DFT (PBE) run on KNaSe (Pnma) finished: computed band gap = 2.01 eV
DFT (PBE) run on MoP (P3m1), neutral B interstitial, 36-atom cell finished: density of states within about 0.4 eV of the Fermi level = 0.362 states/eV per atom
DFT (PBE) run on ordered In0.6Al0.4P0.2As0.8(11-20) (R3m, no. 160), 4.2 Å thick film finished: surface energy = 0.40 J/m2
DFT (PBE) run on AlCoNi(11-20) (P3m1, no. 156), 5.2 Å thick film finished: work function = 4.01 eV
DFT (PBE) run on NiPdSn2(1 0 0) (Pmn2_1, no. 31), 3.9 Å thick film finished: density of states within about 0.2 eV of the Fermi level = 0.790 states/eV per atom
DFT (PBEsol) run on ordered W1.5Mo1.5BP (Amm2, no. 38) finished: formation energy = -0.31 eV/atom
DFT (PBE) run on SnSiC2 (P63mc), neutral Si-on-Sn antisite, 32-atom cell finished: mean outward shift of the defect site's first shell of neighbours = -0.193 Å, largest shift of a host atom = 0.223 Å
DFT-LDA run on β-cobalt metal, H_i^0 defect, 27-atom supercell, elemental reference states finished: formation energy = -0.25 eV
DFT (PBEsol) run on PaPt3 (P63/mmc) finished: lowest optical phonon at the zone centre (negative if imaginary) = 55.56 cm⁻¹
DFT-LDA run on ScAlO3 (R3c) (remark: doubtful) finished: electron effective mass = 2.76 m_e
r2SCAN meta-GGA run on LiNi2Sn (Fm-3m, no. 225) finished: volume = 13.1 Å³/atom [observed: volume 13.25 Å³/atom (diffraction)]
HSE06@PBE run on yttrium orthoniobate (YNbO4) (P2/c, no. 13), (0 0 1) slab, 10.5 Å thick film finished: computed smallest direct gap = 5.612 eV [observed: bulk YNbO4 (monoclinic fergusonite, C2/c): band gap 4.56 eV (powder, 300 K, diffuse reflectance)]
r2SCAN meta-GGA run on dhcp aluminium (P6_3/mmc, no. 194), V_Al^0 defect (site 1 of 2), 36-atom supercell, elemental reference states (remark: doubtful) finished: formation energy = 0.86 eV
r2SCAN meta-GGA run on titanium monosilicide (TiSi) (Cmmm, no. 65), V_Ti^0 defect, simulation box of 32 atoms finished: density of states within about 0.4 eV of the Fermi level = 0.579 states/eV per atom
DFT (PBEsol) run on Cs2PbCdBr6 (P4/mmm) finished: formation energy = -1.38 eV/atom
WC run on AgCoSb2Y2(11-20) (R3m, no. 160), 4.6 Å thick film finished: electron affinity = 3.03 eV